[revTPSS] IrRhAl2 [P4/mmm], +2% biaxial strain in the (001) plane: V/N = 14 Å³ per atom
[DFT-PBEsol] ordered Hf2ZrSi0.5Ge0.5O8 [P-4m2]: D_calc = 7.112 g/cc, average distance from each atom to its closest neighbor = 1.864 Å, a = 6.727 Å, c-axis lattice parameter = 6.466 Å, average nearest-neighbor distance at the 4-coordinate Zr site = 1.928 Å
[DFT (r2SCAN)] ordered W0.5Mo0.5S1.5Se0.5, nanosheet (remark: doubtful): EA = 4.3 eV
[GFN1-xTB (tight binding)] 6H-carborundum [P6_3mc], started as P63mc: bulk modulus K = 204 GPa; vs experiment: bulk modulus 226 GPa (6H polytype, single crystal, 300 K, single-crystal XRD in diamond anvil cell)
[AM05] Mn3FeF8 [P2/m]: V/N = 12 Å³ per atom
[SevenNet-0 (machine-learned potential)] ordered In0.6Ga0.2Al0.2P [Imm2], +5.4% shear strain between [100] and [010]: strain energy = 5.350 meV per atom, tangential stress = 1.324 GPa
[PBE0@PBE] ordered AlP0.5As0.25Sb0.25 [Cm]: theoretical E_gap = 2.1 eV
[DFT (LDA)] tetrataenite (NiFe), +5.4% shear strain between [110] and [001]: magnetic moment = 1.6 μ_B/atom; vs experiment: unstrained Fe0.5Ni0.5 (alloy, Fm-3m): saturation moment per atom 1.69 μB (experimental value quoted from Swartzendruber et al.)
[DFT-PBEsol] Cs2SiF6 (cesium silicofluoride) [Fm-3m], at 2.5 GPa: lowest zone-center optical phonon frequency (negative if imaginary) = 77.53 cm⁻¹
[LAK] W2CoAl5 [P4/mmm]: magnetic moment = 0.2 μ_B/atom
[DFT (LDA)] alpha-Ti [P63/mmc]: average DOS within approximately ±0.2 eV of the Fermi level = 1.091 states/eV per atom, average Fermi velocity = 2.706 10⁵ m/s
[MACE-MPA-0 (machine-learned potential)] CaTe (calcium monotelluride) [P6_3/mmc]: bulk modulus K = 28 GPa; vs experiment: CaTe (rock-salt, Fm-3m): bulk modulus 42 GPa
[MACE-MPA-0 (machine-learned potential)] In3Al3P5As [P3m1]: elastic stiffness constant C44 = 30.39 GPa
[DFT-PBEsol] Cd2ZnS3 [Imm2] (remark: doubtful: it includes the strain energy of another functional's geometry): formation energy = -0.7 eV per atom
[MEAM (force field)] Mn3Co4Ni [Amm2]: bulk modulus K = 179 GPa
[DFT (r2SCAN)] C54 titanium disilicide [Fddd], at 3 GPa: theoretical E_gap = 0.0 eV; vs experiment: TiSi2 (Fddd) at ambient pressure: band gap 0 eV (a metal, no gap)